We ran r2SCAN+U on Tm₂CoPa₄O₁₄ (C2/m) and found that its mass per unit volume is 9.83 g/cm^3 and its energy above the convex hull of competing phases is -2 meV atom⁻¹.
We ran DFT (r2SCAN) on Rh₂O₃ (rhodium(III) oxide) (Pbcn) and found that its magnetic moment is 0.0 Bohr magnetons per atom.
We ran DFT (PBE) on OsGe₂ (osmium digermanide) (Fm3̄m) and found that its E_f is 0.2 eV/atom.
When BiCuSCl₂ (Cmcm) is calculated with hybrid DFT (HSE06), the theoretical minimum direct energy gap is 1.64 eV. In experiments on BiCuSCl2 (Cmcm), the band gap is 1.25 eV (orthorhombic Cmcm, powder, UV-vis-NIR diffuse reflectance).
When InHfTaO6 (P-1) is calculated with r2SCANh, the magnetic moment is 0.0 Bohr magnetons per atom.
When MgHg (Pm-3m) is calculated with DFT (r2SCAN), the mass per unit volume is 9.09 g/cm^3, the energy above the convex hull of competing phases is -28 meV atom⁻¹, the cohesive energy per atom is 1.31 eV/atom and the N(E_F) is 0.31 per eV per atom.
We ran r2SCAN+rVV10 on KAlTe₂ (I4/mcm) and found that its E_f is -1.0 eV/atom.
When V₂MoO₈ (P2₁/m) is calculated with r2SCAN+rVV10, the E_f is -2.3 eV/atom.
We ran DFT (r2SCAN) on Li4NiTeO6 (C2/m) and found that its magnetic moment is 0.0 Bohr magnetons per atom.
When GdScIr4 (F-43m) is calculated with PBEsol, at 300 K with vibrations, the mean atomic volume at room temperature from the PBEsol functional with lattice vibrations is 17.17 A^3/atom.
We ran r2SCAN+rVV10 on BaCaPb (Pnma) and found that its theoretical electronic band gap is 0.5 eV.
We ran DFT (PBE) on Rb₂WO₄ (rubidium tungstate) (Fd3̄m) and found that its E_f is -2.2 eV/atom.